DFT results

double perovskite Sr2NiTeO6 (C2/m) | HSE06 | theoretical minimum vertical gap between the valence and conduction bands: 3.82 eV | theoretical E_g (with SOC): 3.82 eV [lab value: band gap 3.71 eV (powder, 298 K, diffuse reflectance)]
InRu2O6 (P-3m1) | r2SCAN | mean Bader charge on indium atoms: 2.03 e | mean Bader charge on ruthenium atoms: 1.90 e | mean Bader charge on oxygen atoms: -0.97 e